1. monoclinic AgCNS, B<sub>C</sub> defect, 1 in 8: hybrid DFT (HSE06) calculated maximum gap around the Fermi energy 3.314 eV, calculated energy of the lowest unoccupied state relative to the highest occupied state 0.000 eV; vs lab value: AgCNS (C2/c): band gap 3.4 eV (powder, nanostructure, diffuse reflectance)
2. Cs<sub>2</sub>PoCl<sub>2</sub>Br<sub>4</sub> (I4/mmm): hybrid DFT (HSE06) calculated maximum gap around the Fermi energy 3.580 eV, calculated energy of the lowest unoccupied state relative to the highest occupied state 3.580 eV
3. pyrite-type SnO<sub>2</sub> (Pa-3), Na<sub>Sn</sub> defect, 1 in 8: mBJ calculated maximum gap around the Fermi energy 3.031 eV, calculated energy of the lowest unoccupied state relative to the highest occupied state 0.000 eV; vs lab value: SnO2 (phase not stated): band gap 3.5 eV (approximate value, undoped n-type)
4. Na2CdSnBr6 (R3), neutral Br interstitial, 30-atom cell: hybrid DFT (HSE06) calculated maximum gap around the Fermi energy 1.849 eV, calculated energy of the lowest unoccupied state relative to the highest occupied state 0.634 eV, cell spin magnetic moment 1 μ_B, largest single-site spin moment (m<sub>max</sub>) 0.256 μ_B
5. FeSr<sub>2</sub>O<sub>3</sub> (Immm): B3LYP calculated maximum gap around the Fermi energy 2.076 eV, calculated energy of the lowest unoccupied state relative to the highest occupied state 2.076 eV, largest single-site spin moment (m<sub>max</sub>) 3.470 μ_B; vs lab value: FeSr2O3 (phase not stated): ordered moment 3.1 μB (for Fe)
6. BiInTe (Pnma): DFT (r2SCAN) calculated maximum gap around the Fermi energy 0.859 eV, calculated energy of the lowest unoccupied state relative to the highest occupied state 0.859 eV
7. FeLa<sub>2</sub>NaO<sub>6</sub> (R-3): optB86b-vdW+U calculated maximum gap around the Fermi energy 1.399 eV, calculated energy of the lowest unoccupied state relative to the highest occupied state 1.399 eV
8. SnCdAg<sub>2</sub>S<sub>4</sub> (Pmn2<sub>1</sub>), Li<sub>Ag</sub> defect, 1 in 8: GW (G0W0@r2SCAN) calculated maximum gap around the Fermi energy 1.221 eV, calculated energy of the lowest unoccupied state relative to the highest occupied state 1.221 eV
9. Cd<sub>3</sub>Mg<sub>3</sub>Se<sub>2</sub>Te<sub>4</sub> (P3m1), In<sub>Cd</sub> defect (site 1 of 3), 1 in 9: r2SCANh calculated maximum gap around the Fermi energy 1.159 eV, calculated energy of the lowest unoccupied state relative to the highest occupied state 0.000 eV
10. ZnCu<sub>2</sub>SiS<sub>4</sub> (Pmn2<sub>1</sub>), Ti<sub>Si</sub> defect, 1 in 4: evGW0@r2SCAN calculated maximum gap around the Fermi energy 2.374 eV, calculated energy of the lowest unoccupied state relative to the highest occupied state 2.374 eV; vs lab value: undoped ZnCu2SiS4 (orthorhombic, wurtzite-derived, Pmn21): band gap 2.94 eV
11. zinc-blende BP, Bi<sub>P</sub> defect, 1 in 27: DFT (r2SCAN) calculated maximum gap around the Fermi energy 1.266 eV, calculated energy of the lowest unoccupied state relative to the highest occupied state 1.266 eV; vs lab value: undoped BP (zinc blende, F-43m): band gap 2.0 eV
12. Nb<sub>2</sub>ScYO<sub>8</sub> (C2), S<sub>O</sub> defect (site 4 of 4), 1 in 16: SOGGA11 calculated maximum gap around the Fermi energy 2.724 eV, calculated energy of the lowest unoccupied state relative to the highest occupied state 2.724 eV